Computed values

crystal; symmetry; system; experimental value; theory; remark; highest phonon wavenumber at q = 0 (without LO–TO splitting) [cm-1]
Y2Co2AlAs (yttrium cobalt aluminum arsenide); P4mm; -; -; PET-OMat-S (machine-learned potential); without LO-TO splitting; 335
ordered In0.75Ga0.25Te0.5Se0.5; F222; -; -; PET-OMat-S (machine-learned potential); without LO-TO splitting; 205
Bi2RuTiO6; R3; -; -; MACE-MPA-0 (machine-learned potential); without LO-TO splitting; 577
cubic Laves phase Ni2Zr; -; -; -; PBEsol; without LO-TO splitting; 339
intermetallic NaGa4; I4/mmm; +1% [001] uniaxial strain; -; PET-OMat-S (machine-learned potential); without LO-TO splitting; 222
LiCd; Pm-3m; -; -; PBE; without LO-TO splitting; 279
Na2Mg3P2S; P4/mmm; biaxial ε_∥ = -0.8%, (001) plane; -; PBEsol; without LO-TO splitting; 395
TiNbSi2 (titanium niobium silicide); Immm; -3.6% [010] uniaxial strain; -; PBEsol; without LO-TO splitting; 382
WHfTe4; -; sheet, +1% biaxial strain in its plane; -; MACE-MPA-0 (machine-learned potential); without LO-TO splitting; 200
3R-MoSSe; R3m; -3% (0001) biaxial strain, out-of-plane dimension fixed; MoSSe (Janus 2H-type monolayer, P3m1): highest zone-centre phonon 444 cm⁻¹ (monolayer, 10 K, Raman); MACE-MPA-0+D3(BJ) (machine-learned potential); without LO-TO splitting; 450
ordered ZnS0.5Te0.5; R3m; biaxial ε_∥ = +1.6%, (0001) plane; -; PBEsol; without LO-TO splitting; 295
AuCuV2Te4 (gold copper vanadium telluride); P-6m2; -; -; PET-OMat-S (machine-learned potential); without LO-TO splitting; 262
HfSiC2; P6_3mc; biaxial ε_∥ = +1.5%, (10-10) plane; -; r²SCAN; without LO-TO splitting; 834
Pb2SnTiO6 (lead tin titanium oxide); Pmm2; -; -; PBE; without LO-TO splitting; 772
tungsten disulphide; -; two-dimensional structure, -0.8% in-plane biaxial strain; -; PET-OMat-S (machine-learned potential); without LO-TO splitting; 429
sodium yttrium oxide; I4_1/amd; fixed NaLuO2 cell; -; PBE; without LO-TO splitting; 429
Sr2RuNbO6 (strontium ruthenium niobium oxide); I4/m; -; -; SevenNet-l3i5 (machine-learned potential); without LO-TO splitting; 728
SnTeO5; Amm2; -; -; SevenNet-l3i5 (machine-learned potential); without LO-TO splitting; 849
double perovskite BYNO; -; -; highest zone-centre phonon 806 cm⁻¹ (powder, Raman); LDA; without LO-TO splitting; 829
Sr2BiTaO6 (strontium bismuth tantalum oxide); R-3; -; -; SevenNet-0 (machine-learned potential); without LO-TO splitting; 727
intermetallic Co4Al3Fe; P4/mmm; -; -; MACE-MPA-0 (machine-learned potential); without LO-TO splitting; 353
molybdenum(IV) sulfide; -; two-dimensional structure, +1.6% in-plane uniaxial strain perpendicular to the shortest lattice vector; -; GFN1-xTB (tight binding); without LO-TO splitting; 406
ThNi2Ge2 (thorium nickel germanide); I4/mmm; biaxial ε_∥ = +0.75%, (001) plane; -; PBEsol; without LO-TO splitting; 254
RbLuSe2 (rubidium lutetium selenide); R-3m; under +6.75% shear between [11-20] and [1-100]; -; PBE; without LO-TO splitting; 171